| Formula | Space group | Functional | E_form [eV per atom] | experiment |
|---|---|---|---|---|
| L12 YPt3 | Pm-3m | SCAN | -1.12 | formation enthalpy -347.6 kJ/mol (direct synthesis calorimetry) |
| monoclinic MoO2 | P21/c, #14 | SCAN | -2.12 | formation enthalpy -588.9 kJ/mol (298 K) |
| tetragonal Na2MnGe2Se6 | I4/mcm, #140 | r2SCANh | -0.80 | - |
| UO2 | Fm-3m | B3LYP | -4.05 | formation enthalpy -270 kcal/mol (298 K) |